Computed values

According to DFT-r2SCAN, NaHf₂Ta₅Bi (P4/nmm, No. 129) has a cell volume per atom of 21.5 Å³/atom.
At the HSE06+D3 level, CsGaSi₂As₄ (I4̄m2, No. 119) shows a cell volume per atom of 23.9 Å³/atom.
According to DFT-r2SCAN, Mn4Co5Ga (P4/mmm) has a cell volume per atom of 11.6 Å³/atom.
According to r2SCAN+U, Li4Fe4V4O15(OH) (P1) has a cell volume per atom of 10.9 Å³/atom.
Experiment gives Sn2P2S6 (P21/c) a volume of 22.66 Å³/atom (diffraction). At the r2SCAN+rVV10 level, Sn₂P₂S₆ (P3̄1m, No. 162) (spin-unpolarized) shows a cell volume per atom of 25.6 Å³/atom.
At the DFT-r2SCAN level, TiTaIr₂ (P4/mmm, No. 123) shows a cell volume per atom of 15.4 Å³/atom.
According to r2SCAN+U, NiTeO₃ (R3̄, No. 148) has a cell volume per atom of 15.2 Å³/atom.
At the DFT-r2SCAN level, LuSc3Al8 (R3m) shows a cell volume per atom of 18.2 Å³/atom.
According to DFT-r2SCAN, Ca₈La₈Pd₄₈C (P4/mmm, No. 123) (spin-unpolarized) has a cell volume per atom of 17.6 Å³/atom.
According to DFT-r2SCAN, LaIr₂Al₉ (P6/mmm, No. 191) has a cell volume per atom of 18.8 Å³/atom.
At the r2SCAN+rVV10 level, GdAg11AlAs3Se16 (Pm) shows a cell volume per atom of 25.3 Å³/atom.
According to r2SCAN+rVV10, Pb₈Tb₁₈WI₁₈ (Cm, No. 8) (spin-unpolarized) has a cell volume per atom of 34.8 Å³/atom.
At the r2SCAN+rVV10 level, Y₃AlC₃ (P6₃/m, No. 176) shows a cell volume per atom of 17.0 Å³/atom.
At the r2SCAN+rVV10 level, ordered Rb₀.₅K₀.₅Se (P6̄2m, No. 189) shows a cell volume per atom of 36.1 Å³/atom.
According to DFT-r2SCAN, Zr4N5 (C2/m) has a cell volume per atom of 13.2 Å³/atom.
According to DFT-r2SCAN, CrB₂O₆ (P1̄, No. 2) has a cell volume per atom of 13.9 Å³/atom.